Simulation summary

Formula & Space group & Theory & V/N [Å3/atom] & experimental value \\
\hline
hexagonal LiPaO3 & #194 & DFT (r2SCAN) & 11.9 & - \\
Fe4NiAl8 & I-42m & DFT (r2SCAN) & 13.1 & - \\
V3Mo2O13 & C2/m & r2SCAN+U & 12.5 & - \\
BAsS3 & P213 & DFT (r2SCAN) & 30.7 & - \\
trigonal FeRhSi & #164 & r2SCAN+rVV10 & 12.2 & - \\
GdCr(NH2)6 & R-3 & r2SCAN+rVV10 & 7.8 & - \\
CaBe2Ge2-type BaPt2As2 & - & DFT (r2SCAN) & 21.1 & - \\
rhombohedral Cu3SbS3 & #161 & DFT (r2SCAN) & 19.1 & Cu3SbS3 (I-43m): volume 19.51 Å³/atom (diffraction) \\
Tl3NbTe4 & I-42m & r2SCAN+rVV10 & 39.0 & - \\
HfCuSiSb & P4/nmm & DFT (r2SCAN) & 18.1 & - \\
orthorhombic TaW2 & #69 & DFT (r2SCAN) & 16.5 & - \\
Ni4AlSi & P-6m2 & DFT (r2SCAN) & 10.9 & - \\
tetragonal ordered Mg0.5Zn0.5Te & #122 & DFT-PBE & 31.9 & - \\
triclinic BaSbO2(OH)3 & #2 & r2SCAN+rVV10 & 11.2 & - \\
tetragonal BaCu2Sb2 & #129 & DFT (r2SCAN) & 23.6 & - \\
Tl2ZnBr4 & Pnma & r2SCAN+rVV10 & 32.1 & - \\
tetragonal AgCd2InSe4 & #121 & r2SCAN+rVV10 & 28.0 & - \\
cubic NaClO4 & - & DFT (r2SCAN) & 16.2 & volume 15.88 Å³/atom (diffraction) \\
hexagonal MnZn2 & #191 & DFT-PBE & 14.1 & - \\
tetragonal ZrRuSiAs & #129 & DFT (r2SCAN) & 16.9 & - \\
trigonal Y3Pt5Al6 & #164 & DFT (r2SCAN) & 19.2 & - \\
hexagonal SrAgSb & #194 & DFT-PBE & 29.1 & volume 27.93 Å³/atom (diffraction) \\
orthorhombic KCoCl3 & #62 & r2SCAN+U+rVV10 & 22.6 & - \\
Hf2Hg & I4/mmm & DFT (r2SCAN) & 21.5 & - \\
trigonal Sc2Ga2Te5 & #156 & r2SCAN+D4 & 30.3 & - \\
Mg2FeCo3 & P63/mmc & DFT-PBE & 13.4 & - \\
rhombohedral ScTeI & #160 & r2SCAN+rVV10 & 33.8 & - \\
tetragonal Hf2O(PO4)2 & #87 & DFT (r2SCAN) & 20.4 & - \\
cubic V6FeRh & #200 & DFT (r2SCAN) & 13.0 & - \\
hexagonal Si2BON3 & #190 & DFT (r2SCAN) & 12.0 & - \\
hexagonal Re2Fe3Si & #194 & DFT (r2SCAN) & 12.2 & - \\
orthorhombic AcSCl & #29 & DFT (r2SCAN) & 31.1 & - \\